nickel magnesium aluminum carbide (Ni$_6$MgAlC$_2$) (#123) by DFT-PBE -> DOS near E$_F$ (about ±0.2 eV) 0.556 states/eV per atom
ordered Sn$_{0.5}$Ge$_{0.25}$Si$_{0.25}$ (#156) by SevenNet-0 (machine-learned potential) -> bulk modulus B$_0$ 47 GPa
fluorite-type CoSi2 (Fm-3m) by optB88-vdW -> volume per atom 12.9 A^3/atom [measured: volume 12.87 Å³/atom (diffraction)]
cesium indium hafnium oxide (CsInHf$_2$O$_6$) (#123) by GW (G0W0@PBE) -> computed electronic band gap 0.58 eV
BeCd4Zn3O8 (Pm) by MACE-MPA-0+D3(BJ) (machine-learned potential) -> volume per atom 13.3 A^3/atom
NiAs-type BiPt, P = 4.5 GPa by PET-OMAD-S (machine-learned potential) -> volume per atom 21.8 A^3/atom [measured: BiPt (P63/mmc) at ambient pressure: volume 22.13 Å³/atom (diffraction)]
tungsten chromium boride (WCr$_2$B$_3$) (#12) by SevenNet-0 (machine-learned potential) (remark: without LO-TO splitting) -> top zone-centre optical mode 770 1/cm
2H-GaSb by DFT-PBEsol -> lowest ω$_{opt}$(Γ) (< 0 if imaginary) 33.99 1/cm
InPbI3 (Cmcm) by WC (remark: doubtful: it includes the strain energy of another functional's geometry) -> E$_f$ -0.70 eV per atom
Al3BiO6 (R3, #146) by MACE-MPA-0 (machine-learned potential) -> bulk modulus B$_0$ 171 GPa
barium scandium tantalum oxide (Ba$_2$ScTaO$_6$) (#123) by GW (G0W0@PBE) -> computed electronic band gap 2.51 eV [measured: Ba2ScTaO6 (Fm-3m): band gap 4.66 eV (powder, diffuse reflectance)]
ordered In$_{0.25}$Ga$_{0.5}$Al$_{0.25}$As (#115) by DFT-PBEsol -> cell parameter a 4.078 Å, c 11.55 Å, mass per unit volume 5.022 g/cm³, average nearest-neighbour interatomic distance 2.480 Å, shortest As nearest-neighbour distance 2.460 Å, longest As–X distance (X = first-shell neighbor) 2.601 Å